DFT results

Task: estimate the r2SCAN result for calcium cobalt phosphide (CaCo₂P₂) (space group P3̄m1).
Answer: cell volume per atom 15.6 Å3/atom

In the lab, Y2MgCu2 (P4/mbm) shows a volume of 21.76 Å³/atom (diffraction).
Task: estimate the r2SCAN result for intermetallic Y₂MgCu₂ (space group Cmmm).
Answer: cell volume per atom 21.9 Å3/atom

Q: What does r2SCAN give for VNiAl (space group Cmcm)?
A: The cell volume per atom is 12.4 Å3/atom.

Experimentally, C14H14F2N2NiO10S2 (P-1) has a volume of 10.09 Å³/atom (150 K, diffraction).
Q: What does r²SCAN+rVV10 give for C14H14F2N2NiO10S2 (space group P-1)?
A: The cell volume per atom is 9.6 Å3/atom.